We ran r2SCAN+U on BaNi2(AsO4)2 in R-3, No. 148 and found that its volume per atom is 13 Å3/atom. In the lab, BaNi2(AsO4)2 (R-3) shows a volume of 12.82 Å³/atom (diffraction).
When lithium tin trichloride in R3c, No. 161 is calculated with rev-vdW-DF2, the ρ_calc is 3.17 g/cm^3.
We ran r²SCAN on Ca2MgMoO6 in P2_1/c, No. 14 and found that its optical dielectric constant calculated with r2SCAN is 4.46.
We ran PBE+U on NiMnAc2O6 in R-3 and found that its net spin moment is 0.5 Bohr magnetons per atom.
We ran r²SCAN on MgCrV2O6 in R3, No. 146 and found that its enthalpy of formation is -2.7 eV per atom.
When lead zinc tungstate in Cm, No. 8 is calculated with HSE06, the calculated smallest direct band-gap energy E_g,dir is 3.44 eV.
When NiRh2Se4 in C2/m, No. 12 is calculated with PBEsol+DMFT at 600 K with a fixed double counting, paramagnetic, the charge gap of the paramagnetic DMFT solution is 0.0 eV, the DFT+DMFT mass enhancement factor is 1.6, the electronic specific heat coefficient γ per formula unit from dynamical mean-field theory is 16.2 mJ/(mol K²), the maximum instantaneous local moment along a single axis (DMFT) is 1.20 μB and the largest dynamically screened local magnetic moment along a single axis in the paramagnetic phase (DMFT) is 0.4 μB.
We ran r²SCAN on iron(II) titanate in R3c, No. 161 (remark: the magnetic order is undecided) and found that its maximum local moment m_max is 3.40 μB and its saturation magnetisation μ_0M_s is 0.00 T. Experiment gives FeTiO3 (ilmenite, R-3) an ordered moment of 4 μB (for Fe).